Within r2SCAN with spin–orbit coupling, Ta6Fe5Co (Immm) is found to have a magnetocrystalline anisotropy constant of 0.079 MJ/m³ and a magnetocrystalline anisotropy energy of 0.014 meV per magnetic atom.
Within r2SCAN, HfTi₂AuC (P4/mmm, tetragonal) is found to have an electric field gradient Vzz at Au of 2.33 ×10²¹ V/m², an EFG asymmetry parameter η at the Au site of 0.00, an absolute value of the nuclear quadrupole coupling constant of gold of 30.9 MHz and a highest-frequency Au NQR line of 15.4 MHz.
Within r2SCAN with spin–orbit coupling, Fe₃Si (triiron silicide) (Immm, orthorhombic) is found to have a μ_orb of Si (spins ∥ b) of -0.002 μ_B and a Si orbital moment for magnetization along the c axis of -0.001 μ_B.
Within GW (G0W0@r2SCAN), YCuOSe (P4/nmm, tetragonal) is found to have a calculated Eg (direct) of 2.58 eV, a calculated fundamental gap including spin–orbit effects of 2.53 eV and a calculated minimum vertical band gap in the presence of SOC of 2.53 eV. In the lab, it shows an optical gap of 2.58 eV (polycrystal, bulk sample) and a band gap of 2.58 eV (tetragonal layered LaCuOS-type, powder, diffuse reflectance).
YCuHfS₄ (Imma, orthorhombic) was studied in GW (G0W0@HSE06), where its calculated electronic band gap equals 1.4 eV.
The 193Ir Mössbauer effect in Fe₆NiIr (Cmmm, orthorhombic) was studied in r2SCAN, where its quadrupole splitting (QS) at the Ir site equals 1.84 mm/s, its electric field gradient Vzz at Ir equals 11.8 ×10²¹ V/m² and its EFG asymmetry parameter η at the Ir site equals 0.28.
Within r2SCAN, ZrTiC (Pmmn) is found to have an electronic density of states at the Fermi level N(EF) of 0.41 per eV per atom and a bare Sommerfeld coefficient of 2.88 mJ/(mol K²).
V₂Rh₅Pt (Amm2, orthorhombic) was studied in r2SCAN, where its electric field gradient Vzz at Pt equals 5.26 ×10²¹ V/m² and its EFG asymmetry parameter η at the Pt site equals 0.73.
C14H10O2N2Br2 (P-1) was studied in r2SCAN+rVV10 shifted to the HSE06 gap, where its Abbe coefficient equals 4.6.
LaIrIn2 (Cmcm) was studied in r2SCAN, where its EFG asymmetry parameter η at the La site equals 0.46, its electric field gradient Vzz at Ir equals 30.0 ×10²¹ V/m² and its EFG asymmetry parameter η at the Ir site equals 0.25.
K₂OsCOBr₅ (Pnma, orthorhombic) was studied in r2SCAN+rVV10, where its electric field gradient Vzz at Os equals -60.5 ×10²¹ V/m² and its EFG asymmetry parameter η at the Os site equals 0.06.
Within HSE06, I-42d CdSnP2(100) on I-42d ZnSnAs2(100), fit 2 (remark: not checked against measurements) is found to have a valence band lineup (CdSnP₂ measured from ZnSnAs₂) of -0.41 eV and a conduction band lineup (CdSnP₂ measured from ZnSnAs₂) of 0.14 eV.
Within HSE06 with spin–orbit coupling, electrons in the conduction band of 10H-carborundum (P3m1, trigonal) is found to have a peak relaxation-time-normalized power factor at 300 K of 9.1 ×10¹⁰ W/(m K² s), a peak relaxation-time-normalized power factor at 600 K of 26 ×10¹⁰ W/(m K² s) and a peak relaxation-time-normalized power factor at 900 K of 43 ×10¹⁰ W/(m K² s).
Within r2SCAN, Ba₂AuZnSn₂ (P6̄m2, hexagonal) is found to have an absolute value of the nuclear quadrupole coupling constant of gold of 377 MHz and a highest-frequency Au NQR line of 189 MHz.
Within GW (G0W0@HSE06), Cu₂ZnSnTe₂Se₂ (C2, monoclinic) is found to have a calculated Eg (direct) of 0.82 eV.
Within r2SCAN with spin–orbit coupling, La₂FeAuN (P4/mmm, tetragonal) is found to have an Au orbital moment for magnetization along the c axis of -0.003 μ_B, a μ_orb of Fe (spins ∥ b) of 0.039 μ_B and a μ_orb of Au (spins ∥ b) of -0.002 μ_B.
Within r2SCAN, MnRhIrPt (Pmmm) is found to have an EFG asymmetry parameter η at the Rh site of 0.03.
The 193Ir Mössbauer effect in ZnIrTaO₆ (P4₂nm, tetragonal) was studied in r2SCAN, where its quadrupole splitting (QS) at the Ir site equals 3.51 mm/s, its electric field gradient Vzz at Ir equals 22.7 ×10²¹ V/m² and its EFG asymmetry parameter η at the Ir site equals 0.15.
Within r2SCAN, Y₁₂Co₆Te (Im3̄, cubic) is found to have a T_Curie of 164 K and a magnon bandwidth of 314 meV.
Ag2BeSnS4 (I-4) was studied in r2SCAN, where its polaron mass for holes equals 1.2 m0.
Within r2SCAN, MoNi₂Pt₆ (C2/m, monoclinic) is found to have an EFG asymmetry parameter η at the Mo site of 0.13.
Within r2SCAN, YCu₂As₂O₄Se₂ (C2/m, monoclinic) is found to have a visible transmittance T_vis at a film thickness of 10 nm of 58 %.
Positive charge carriers (holes) in Lu₃BC₃ (Cmcm, orthorhombic) was studied in r2SCAN with spin–orbit coupling (remark: The undoped crystal's own electrons and holes change the coefficient by 10 μV/K or more up to 10²¹ per cm³ at 300 K, up to 10²¹ at 600 K and up to 10²¹ at 900 K, and the second set's often at heavier doping and lower temperature too. Those values, of which some even have their sign reversed, hang on the overlap, and on giving electrons and holes the same relaxation time. r2SCAN can close a real gap), where its S (900 K, doping 1e+18 cm⁻³) equals -6 uV/K, its S (900 K, doping 1e+19 cm⁻³) equals -6 uV/K and its S (900 K, doping 1e+20 cm⁻³) equals -5 uV/K.
Within r2SCAN+rVV10, a SiC₂N₄(110)/ZrSe₃(001) junction is found to have a smallest cross-interface atomic separation of 3.35 angstrom.